Relaxed structures from a DFT study of Si on F's site in AlF3 (R-3c)

They can include metastable forms and reference structures, such as a clean host or a free molecule. Learned potentials proposed many of the starting structures, and made any amorphous part.

A periodic cell (Al16F47Si, charge +2, atomic moments summing to 0.5 μB), relaxed in r2SCAN with forces of up to 0.15 eV/Å left:
64
Lattice="-4.884 -8.4593 0 -9.768 0 0 -4.884 -2.8198 -8.323" pbc="T T T"
F -14.183 -9.871 -7.294
F -11.178 -8.155 -7.33
F -16.054 -8.126 -7.295
F -13.611 -7.361 -7.261
F -8.722 -7.397 -7.288
F -11.662 -5.709 -7.336
F -6.906 -5.639 -7.303
F -8.774 -3.891 -7.279
F -6.275 -3.189 -7.285
F -11.206 -3.15 -7.258
F -9.336 -9.938 -7.165
F -13.622 -3.896 -7.23
Al -14.624 -8.473 -6.277
Al -9.772 -8.362 -6.261
Al -12.064 -4.379 -6.33
Al -7.354 -4.247 -6.269
F -5.846 -4.653 -5.25
F -15.669 -9.586 -5.242
F -10.771 -9.422 -5.177
F -13.226 -8.807 -5.196
F -8.32 -8.842 -5.175
F -15.081 -7.114 -5.176
F -10.178 -6.983 -5.23
F -13.196 -5.301 -5.229
F -8.326 -5.287 -5.196
F -10.777 -4.51 -5.153
Si -4.267 -2.868 -5.219
F -7.652 -2.819 -5.203
Al -12.231 -9.846 -4.14
Al -16.949 -9.71 -4.056
Al -14.653 -5.751 -4.14
Al -9.736 -5.627 -4.124
F -4.445 -4.164 -3.255
F -11.189 -2.487 -3.157
F -3.822 -1.75 -3.157
F -11.789 -8.461 -3.092
F -6.771 -8.375 -3.063
F -13.621 -6.712 -3.099
F -8.725 -6.742 -3.142
F -11.173 -5.976 -3.11
F -6.307 -5.928 -3.091
F -9.298 -4.235 -3.097
F -6.257 -2.449 -3.137
F -8.756 -1.757 -3.117
Al -12.173 -7.044 -2.061
Al -9.738 -2.836 -2.072
Al -7.33 -6.997 -2.043
Al -4.892 -2.819 -2.018
F -5.885 -3.954 -1.09
F -10.757 -3.886 -1.054
F -3.441 -3.173 -1.069
F -10.188 -1.399 -1.065
F -13.207 -8.11 -1.007
F -8.298 -8.14 -1.046
F -10.752 -7.382 -1.024
F -5.887 -7.305 -0.993
F -12.626 -5.638 -1.042
F -7.829 -5.631 -1.042
F -8.308 -3.126 -1.016
F -5.301 -1.408 -1.027
Al -14.67 -8.449 -0.071
Al -9.741 -8.441 -0.007
Al -7.328 -4.268 -0.035
Al -12.174 -4.236 -0.016
